| compound | symmetry | case | method | calculated Eg^dir [eV] | expt. |
|---|---|---|---|---|---|
| ordered W₀.₅Mo₀.₅SSe | P3m1, trigonal | - | PBE+D3(BJ) | 0.690 | W0.5Mo0.5SSe (alloy, P63/mmc): optical gap = 1.74 eV (nanostructure, UV-Vis absorbance) |
| ordered K₀.₅Li₀.₅HO | Pm, monoclinic | -1% equibiaxial strain in (100) | HSE06@PBE | 4.785 | - |